r2SCAN run on ZrPd2Cu in I4/mmm, -4.5% biaxial strain in the (110) plane finished: lattice constant a = 3.991 Å, lattice constant c = 7.482 Å, density = 10.29 g/cm³, mean distance to the nearest neighbour = 2.689 Å, shortest distance from Zr to its first shell of neighbours = 2.689 Å, longest distance from Zr to its first shell of neighbours = 2.949 Å
r²SCAN+rVV10 run on orthorhombic GaBN2 in No. 39 finished: lattice constant a = 5.811 Å, lattice constant b = 6.116 Å, lattice constant c = 4.792 Å, density = 4.233 g/cm³, mean distance to the nearest neighbour = 1.552 Å
PBEsol run on Fe2Si in P-3m1 finished: lattice constant a = 3.885 Å, lattice constant c = 4.777 Å, density = 7.435 g/cm³, mean distance to the nearest neighbour = 2.360 Å [experimental value: a = 3.978, c = 5.069 Å (single crystal, single-crystal X-ray diffraction); Fe2Si (phase not stated): density 7 g/cm³]
HSE06+D3 run on trigonal Bi4As2Se3 in No. 164 finished: lattice constant a = 4.156 Å, lattice constant c = 16.75 Å, density = 8.104 g/cm³, mean distance to the nearest neighbour = 2.877 Å, shortest distance from Se to its first shell of neighbours = 2.837 Å, longest distance from Se to its first shell of neighbours = 3.074 Å
HSE06+D3 run on monoclinic Hf2TiSe6 in No. 12, -1% uniaxial strain parallel to [010] finished: lattice constant a = 14.12 Å, lattice constant b = 3.639 Å, lattice constant c = 8.937 Å, density = 6.672 g/cm³, mean distance to the nearest neighbour = 2.597 Å, shortest distance from Se to its first shell of neighbours = 2.559 Å
PBEsol run on Yb2CN2O2 in P-3m1 finished: lattice constant a = 3.599 Å, lattice constant c = 8.032 Å, density = 7.708 g/cm³, mean distance to the nearest neighbour = 1.763 Å [experimental value: a = 3.641 Å (powder X-ray diffraction)]
r2SCAN run on TaNbPd in P4/nmm, -1.5% biaxial strain in the (001) plane finished: lattice constant a = 3.241 Å, lattice constant c = 9.548 Å, density = 12.59 g/cm³, mean distance to the nearest neighbour = 2.732 Å, shortest distance from Nb to its first shell of neighbours = 2.800 Å, longest distance from Nb to its first shell of neighbours = 3.332 Å
HSE06 run on monoclinic LiFeBr2I2 in No. 5, (001) plane strained biaxially by -0.75% finished: lattice constant a = 9.063 Å, lattice constant b = 11.12 Å, lattice constant c = 6.392 Å, density = 3.379 g/cm³, mean distance to the nearest neighbour = 2.454 Å, shortest distance from I to its first shell of neighbours = 2.550 Å